{"compound": "In2NP", "space_group": "P-4m2", "method": "MACE-MPA-0 (machine-learned potential)", "volume per atom [Å³ per atom]": 20.5}
{"compound": "Sn2PbSiGe4", "space_group": "Pm", "method": "r2SCAN meta-GGA", "volume per atom [Å³ per atom]": 27.5}
{"compound": "Y2O3", "space_group": "P-421c", "method": "CHGNet 0.3.0 (machine-learned potential)", "volume per atom [Å³ per atom]": 18.6, "measured": "Y2O3 (Ia-3): volume = 14.90 Å³/atom (295 K, diffraction)"}
{"compound": "TiPdSi2", "space_group": "P21/m", "method": "DFT (PBE)", "volume per atom [Å³ per atom]": 15.2}